Computed values

| crystal | symmetry | system | theory | remark | result | expt. |
|---|---|---|---|---|---|---|
| CaZn2As2 | P-3m1 | temperature: 600, bands: hse06, carriers: electrons, doping: 19 | AMSET without the carriers' screening of phonons (r2SCAN's bands fitted to HSE06's, with spin-orbit coupling) | - | n-type Seebeck coefficient S (10¹⁹ cm⁻³, 600 K, AMSET) -387 uV/K; maximum n-type power factor at 600 K (AMSET) 36.6 μW/(cm K²); (S²σ)_max along the best-performing axis (n-type, T = 600 K, AMSET) 51.7 μW/(cm K²); AMSET n-type PF_best/PF_worst at 600 K and the optimal doping for the best axis 8.0; peak dimensionless figure of merit for electron carriers at 600 K with an assumed phonon thermal conductivity κph 1.14 | - |
| MgAuAl | I4mm | spin polarization neglected | DFT-r2SCAN | - | average volume per atom 17.3 Å3/atom | - |
| TiTaRu4AlSi | P4/mmm | - | DFT-HSE06 | - | calculated direct band gap 0.57 eV; calculated density 10.38 g/cc; energy relative to the most stable decomposition products 39 meV per atom | - |
| antimonselite (antimony triselenide) | - | temperature: 300 | Boltzmann equation in r2SCAN+rVV10 | - | average lattice thermal conductivity at 300 K from the Boltzmann transport equation with r2SCAN 1.00 W/m·K; smallest principal value of the lattice thermal conductivity tensor at 300 K from the Boltzmann transport equation with r²SCAN 0.42 W/m·K; ratio of largest to smallest principal lattice thermal conductivity at 300 K from the phonon Boltzmann equation at the r²SCAN level 4.42; average phonon linewidth-to-frequency ratio at 300 K from the Boltzmann transport equation with r2SCAN 4.91 %; relative coherence contribution to the lattice thermal conductivity at 300 K (BTE, r2SCAN) 19.67 % | thermal conductivity 1 W/(m K) (300 K) |
| Pd5Ag3Au4 | P-4m2 | pair: Ag Au | a learned potential, in random cells that it relaxed and DFT didn't | - | MLFF-predicted energy of ordering for MLFF-relaxed structures not relaxed in DFT 7 meV per atom | - |
| V2O | P42/mnm | - | DFT-r2SCAN | - | formation enthalpy -1.37 eV/atom | V2O (monoclinic): formation enthalpy -458 kJ/mol (298 K) |
| Mg2RhSi2 | C2/m | - | DFT-r2SCAN | - | net spin moment 0.00 μB/atom | - |
| LiSrCuSiS4 | Pc | - | DD-RSH-CAM with spin-orbit coupling | - | calculated energy by which the lowest direct gap exceeds the band gap with the DD-RSH-CAM functional 0.10 eV | - |
| CsIn3Te4 | C2/c | - | r2SCAN+rVV10 | - | calculated density 5.00 g/cc; energy relative to the most stable decomposition products 70 meV per atom; cohesion energy 2.95 eV/atom | - |
| Sc3Ni2AuSnSb2 (01-12) | P3m1 | spin polarization neglected | DFT-r2SCAN | may be polar | specific surface energy 1.39 J/m2 | - |
| Ca6CBi2 | P4/mmm | (001) surface | DFT-r2SCAN | - | specific surface energy 0.75 J/m2 | - |
| MgAl3SiAs5 | C2221 | temperature: 300 | DFT-r2SCAN | - | highest principal lattice thermal conductivity (LTC) at 300 K from an r2SCAN phonon BTE calculation 35.81 W/m·K; average LTC at 300 K excluding isotope scattering, from r2SCAN Boltzmann transport calculations 32.54 W/m·K; four-phonon (4ph) share of scattering among the phonons responsible for heat transport at 300 K from the Peierls–Boltzmann equation in r2SCAN 11.1 %; phonon MFP at 50% of cumulative κL at 300 K from the Boltzmann transport equation with r2SCAN 323.4 nm; κph,a (300 K, r2SCAN BTE) 25.62 W/m·K; lattice contribution to the thermal conductivity along b at 300 K (Boltzmann transport, r2SCAN meta-GGA) 35.64 W/m·K | - |
| BaHfSe3 | P21/c | - | DFT-r2SCAN | - | calculated density 6.31 g/cc; energy relative to the most stable decomposition products 28 meV per atom; cohesion energy 5.10 eV/atom | - |
| Cd2TaNbO6 | P3 | - | DFT-HSE06 | - | average volume per atom 18.0 Å3/atom | - |
| TlCuZrS3 (010) | Cmcm | - | DFT-r2SCAN | - | ionization energy 4.00 eV | - |
| BaMoF8 | P422 | - | r2SCAN+rVV10 | - | calculated density 4.71 g/cc; energy relative to the most stable decomposition products 2 meV per atom; cohesion energy 4.67 eV/atom | - |
| InNb2O6 | P42/mnm | - | DFT-r2SCAN | - | bulk modulus K 223 GPa | - |
| cubic perovskite strontium ferrate(IV) | - | - | r2SCAN, for the best-conducting or the mean polarisation | above a zero of ε1 at 1.11 eV that is too damped to count | Epl of the lowest plasmon mode (best-conducting or average polarization) 4.15 eV | - |
| rhombohedral alite (tricalcium silicate) | - | - | DFT-HSE06 | - | calculated energy band gap 4.82 eV | - |
| Ca4Mn3O3(BO3)3(CO3) | P63 | - | Boltzmann equation in r2SCAN+U | - | relative contribution of phonon coherences to the lattice thermal conductivity at 300 K (BTE, r2SCAN+U) 25.42 %; mean relative phonon linewidth at 300 K (BTE, r2SCAN+U) 2.76 % | - |
| LaFe6Pt2InSb24 | R-3 | - | DFT-r2SCAN | - | formation enthalpy -0.16 eV/atom | - |
| MnAlSi | Fdd2 | - | r2SCAN+rVV10 | - | maximum local magnetic moment 1.63 μB; saturation magnetization 0.00 T; energetic preference for ferromagnetism over the lowest-lying alternative ordering -252 meV per magnetic atom | - |
| sodium cuprate(III) | Pnnm | - | r2SCAN+U | - | bulk modulus K 74 GPa | - |
| ZrTaC2 | R-3m | - | r2SCAN, for the best-conducting or the mean polarisation | above a zero of ε1 at 1.88 eV that is too damped to count | Epl of the lowest plasmon mode (best-conducting or average polarization) 17.61 eV | - |
| Ga2AlN3 | P3m1 | temperature: 300 | Boltzmann equation in r2SCAN | - | average κL (r2SCAN, 300 K) 116.9 W/m·K; smallest principal value of the lattice thermal conductivity tensor at 300 K from the Boltzmann transport equation with r²SCAN 54.18 W/m·K; ratio of largest to smallest principal lattice thermal conductivity at 300 K from the phonon Boltzmann equation at the r²SCAN level 2.74; average phonon linewidth-to-frequency ratio at 300 K from the Boltzmann transport equation with r2SCAN 0.18 % | - |
| Cu7Pd2Te12 | P-31m | - | r2SCAN+rVV10 | - | net spin moment 0.00 μB/atom | - |
| Be2GeB2O7 | Imm2 | - | DFT-HSE06 | - | calculated energy band gap 4.47 eV | - |
| phosphenic fluoride | Pna21 | - | DFT-HSE06 | - | calculated direct band gap 7.73 eV; calculated density 2.26 g/cc; energy relative to the most stable decomposition products 10 meV per atom | - |
| LaOBr | P4/nmm | - | DFT-r2SCAN | - | average volume per atom 21.9 Å3/atom | volume 21.31 Å³/atom (diffraction) |
| nickel monophosphide (310) | Fm-3m | spin polarization neglected | DFT-r2SCAN | - | electron work function 5.13 eV | - |
| beta-tantalum oxynitride | - | - | r2SCANh | - | average volume per atom 10.6 Å3/atom | volume 10.76 Å³/atom (diffraction) |
| ScHfTe3 | R-3 | - | DFT-r2SCAN | - | bulk modulus K 44 GPa | - |